1. Rh$_{4}$P$_{4}$Se$_{3}$S (#146): r2SCAN E$_{f}$ -0.76 eV per atom
2. B2 RuAl (Pm-3m): r2SCAN density of states N(E) averaged over approximately E$_{F}$ ± 0.2 eV 0.749 states/eV per atom, average v$_{F}$ 5.875 10⁵ m/s, modulus of rigidity (Hill average) 118.7 GPa, aggregate Young's modulus Y (VRH) 302.5 GPa, elastic stiffness c11 352.5 GPa, elastic stiffness c12 158.9 GPa; vs measured: shear modulus 106 GPa (polycrystal, experimental column of Table 8), Young's modulus 271 GPa (polycrystal, experimental column of Table 8)
3. Y-Mn-Rh compound Y$_{2}$Mn$_{5}$Rh$_{3}$ (#36): PBE maximum local spin moment 3.640 μ_B
4. SrPtGe$_{2}$ (strontium platinum germanide) (#166): MACE-MPA-0 (machine-learned potential) (remark: without LO-TO splitting) ω$_{max}$(Γ) 165 cm^-1